DFT results

WMoRh2 in P4/mmm was studied in LDA (remark: without LO-TO splitting), where its highest Γ-point phonon frequency equals 227 cm-1.
Within PBEsol, GdScO2 in R-3m, no. 166 is found to have a largest atomic spin magnetic moment of 6.777 μ_B.
Within BEEF-vdW, V2Ag3Au5 in Amm2, no. 38 is found to have a DOS spin polarization near EF of 22.02 % and a largest atomic spin magnetic moment of 1.936 μ_B.
Within LDA+SOC, CaRhGeSi2 in I4mm, no. 107 (on the lattice of SrRhGeSi2) is found to have a DOS near EF (about ±0.2 eV) of 0.369 states/eV per atom.
TaNbNi4Al6 in I4/mmm was studied in r2SCAN, where its E_f equals -0.57 eV/atom.
Within PBEsol, Ba4SnSiSe8 in Pm, no. 6 is found to have a K0 of 29 GPa.
Na2LiGaI4 in I4/mmm, no. 139 was studied in LDA (remark: doubtful: the cell and its end members may not have kept one structure), where its mixing energy relative to Na3GaI4 and Li3GaI4 in the I4/mmm structure equals 3.988 meV per atom.
In experiments on WRh3 (P63/mmc), the volume is 14.00 Å³/atom (diffraction). WRh3 in Pm-3m, no. 221 was studied in SCAN, where its atomic volume equals 13.9 Å^3/atom.